According to r²SCAN, Zr₂Ga₃Sn (space group No. 51) has a volume of 19.1 Å³/atom.

According to r2SCAN+rVV10, the (11-20) surface of ThZnPN (space group R-3m) has an ionisation energy by the slab's functional of 3.98 eV and an electron affinity by the slab's functional of 2.66 eV.

According to r2SCAN+rVV10, ordered Mg₀.₂Cd₀.₈Cl₂ (space group No. 166) has a formation energy of -1.58 eV/atom.

At the r²SCAN level, americium monoxide (space group No. 186) shows a formation energy of -2.83 eV/atom.

According to r²SCAN, Ge: germanium with 3 O added, structure 7c01a7 has an energy from the start of -0.33 eV.

At the HSE06+D3 level, copper(I) tetraiodomercurate(II) (space group No. 111) shows a theoretical band gap of 1.57 eV. Experimentally, Cu2HgI4 (I-42m) has a band gap of 1.96 eV (film, optical measurement).

At the LDA level, CoSi2 on Si, type A, Pt first, 1/3 P in plane 0, doped to 3 × 10²⁰ cm⁻³ shows an electron barrier of 0.374 eV, a work of separation of 2.84 J/m², a Fermi level's depth in the slab's own bands of 0.00 eV and a log10 of the p-type contact resistivity of -9.07 Ω cm².

According to HSE, CsBe₂BS₄ (space group No. 46) has a theoretical least direct gap of 4.25 eV.

According to r2SCAN+rVV10, rock-salt barium telluride (space group No. 225) has a net magnetic moment of 0.00 μB/atom.

At the r²SCAN level, ScOF (space group Pca21) shows a shear modulus of 65 GPa and a Young's modulus of 169 GPa.

According to learned potential, on a structure that it relaxed and DFT didn't, the LaB₂C₂ (0 0 1) surface (space group No. 127) has an adsorption energy of C by a learned potential, which relaxed the structure of 3.55 eV, an adsorption energy of O by a learned potential, which relaxed the structure of -0.67 eV and an adsorption energy of C less that of O by a learned potential, which relaxed the structure of 4.22 eV.

At the r2SCAN+rVV10 level, CsCu₂ScBr₆ (space group No. 1) shows a density of 4.49 g/cm³ and a cohesive energy of 3.55 eV/atom.

According to r²SCAN, Ce₃ThN₄ (space group No. 221) has a volume of 16.7 Å³/atom.

According to r²SCAN, ThCuGeP (space group No. 129) has a density of 8.63 g/cm³, an energy above competing phases of 55 meV/atom, a cohesive energy of 5.10 eV/atom and a states at Fermi level of 0.12 per eV per atom.

At the HSE level, BaCaPb (space group No. 62) shows a theoretical least direct gap of 0.66 eV.

According to r²SCAN, mercury indium selenide (space group No. 121) has a volume of 29.1 Å³/atom. As measured, HgIn2Se4 (I-4) has a volume of 28.00 Å³/atom (diffraction).

According to r2SCAN+rVV10, Cs2PdF4 (space group I4/mmm) has a density of 4.48 g/cm³, an energy above competing phases of 11 meV/atom and a cohesive energy of 3.76 eV/atom.

According to r²SCAN, LiLa₂Rh₂ (space group No. 127) has a formation energy of -0.54 eV/atom.

At the r²SCAN level, aluminum tantalate (space group No. 109) shows a density of 7.30 g/cm³, an energy above competing phases of 42 meV/atom and a cohesive energy of 6.99 eV/atom. In experiments on AlTaO4 (alumotantite, Pbcn), the density is 7.47 g/cm³.

According to r²SCAN, the IrGa (1 1 0) surface (space group No. 198) has a work function of 4.91 eV.

According to PBE perturbation theory, TON-type SiO2 with 9 CF2 bridges has a refractive index of 1.552.

At the band-to-band tunnelling in the simulated diode, from HSE06-matched PBE bands level, an AlInAs₂ film of thickness 0.5 µm and doping density 5 × 10^16 cm^-3 shows a log10 of the tunnelling current at breakdown of -6.74 A/cm².

According to r²SCAN, TiSiAs (space group No. 129) has a theoretical band gap of 0.00 eV.

According to r²SCAN, Er4Cu(C2O4)2(HPO3)4(OH)·7H2O (space group P1) has a volume of 10.3 Å³/atom.